Calculated properties

| Formula | Symmetry | Case | Functional | Remark | Volume per atom [Å3/atom] | measured |
|---|---|---|---|---|---|---|
| NiAs-type SnCu | - | uniaxial strain ε = +1% along [0001] | PW91 | - | 19.6 | unstrained SnCu (P63/mmc): volume = 19.33 Å³/atom (diffraction) |
| KAg₃Cl₄ | Pm3̄m | - | DFT-PBEsol | - | 22.1 | - |
| Ca₂N (calcium subnitride) | R3̄m | - | DFT-r2SCAN | - | 23.9 | volume = 24.02 Å³/atom (298 K, diffraction) |
| TaMo₃N₄ | P6̄m2 | - | DFT-r2SCAN | - | 10.2 | - |
| BaCd | Pm3̄m | - | revPBE+D3(BJ) | - | 36.5 | - |
| CuIr3 | Pm-3m | - | DFT-PBEsol | - | 13.6 | - |
| zinc-blende ZnS | F4̄3m | -1.5% equibiaxial strain in (001) | Stillinger-Weber (force field) | - | 19.5 | unstrained ZnS (F-43m): volume = 19.09 Å³/atom (diffraction) |
| GaAlP₂ | P4̄m2 | - | PET-OMat-S (machine-learned potential) | - | 20.9 | - |
| hexagonal diamond elemental silicon | P6₃/mmc | +3% equibiaxial strain in (101̄0) | modified Tersoff (force field) | - | 20.9 | unstrained Si (Fd-3m): volume = 20.02 Å³/atom (298 K, diffraction) |
| Li2RhGa | F-43m | - | DFT (LDA) | - | 12.6 | volume = 13.72 Å³/atom (diffraction) |
| PbSnTe2 | R-3m | - | DFT-r2SCAN | - | 33.6 | - |
| MgZnSe2 | P3m1 | - | revTPSS | - | 24.5 | - |
| L11 PtCu | R3̄m | at a pressure of 1.5 GPa | DFT-r2SCAN | - | 13.6 | - |
| Na2Te | Fm-3m | - | rSCAN | - | 32.4 | volume = 32.42 Å³/atom (diffraction) |
| LiGaSe2 | I-42d | - | DFT-PBEsol | - | 23.0 | LiGaSe2 (Pna21): volume = 22.98 Å³/atom (diffraction) |
| ScAlNAs | P3m1 | - | DFT-r2SCAN | - | 18.0 | - |
| MoTaW₂ | P4/mmm | - | DFT-PBE | - | 16.5 | - |
| berndtite (stannic sulfide) | P3̄m1 | +1.5% equibiaxial strain in (0001) | PBE+D3(BJ) | doubtful: the cell may not be fully relaxed | 22.9 | - |
| antiperovskite Ca₃NSb | - | -3% equibiaxial strain in (111) | DFT-PBEsol | - | 21.2 | unstrained Ca3NSb (Pm-3m): volume = 22.87 Å³/atom (diffraction) |
| kotulskite (PdTe) | P63/mmc | -0.75% biaxial strain in the (0001) plane | DFT-r2SCAN | - | 21.6 | unstrained PdTe (P63/mmc): volume = 21.17 Å³/atom (diffraction) |
| HfNiGe | F4̄3m | - | DFT-PBEsol | - | 16.1 | - |
| wurtzite zinc monoselenide | P6₃mc | - | CHGNet 0.3.0 (machine-learned potential) | - | 23.7 | volume = 22.39 Å³/atom (diffraction) |
| A15 Ta₃Au | - | - | DFT-PBEsol | - | 17.3 | volume = 17.78 Å³/atom (diffraction) |
| B₄AsN₃ | P4̄3m | - | PET-MAD-S 1.6 (machine-learned potential) | - | 7.8 | - |
| CaCd₂Sb₂ | P3̄m1 | - | DFT-r2SCAN | - | 29.0 | volume = 28.44 Å³/atom (diffraction) |
| B2 rhodium aluminide | Pm3̄m | - | AM05 | - | 13.1 | - |
| B1 lanthanum monophosphide | - | - | PBE+rVV10L | - | 27.4 | volume = 27.18 Å³/atom (diffraction) |
| elpasolite K₂NaInF₆ | - | - | PET-OMAD-S (machine-learned potential) | - | 15.9 | - |
| Ta₂NbB₆ | R3̄m | - | DFT-PBEsol | - | 9.1 | - |
| Cd₂ZnSe₃ | I4̄m2 | - | DFT (LDA) | - | 25.0 | - |
| NaCl-type sodium iodide | - | - | LAK | - | 34.0 | volume = 33.90 Å³/atom (diffraction) |
| zinc-blende aluminum monophosphide | - | +3% equibiaxial strain in (001) | PET-OMAD-S (machine-learned potential) | - | 21.0 | - |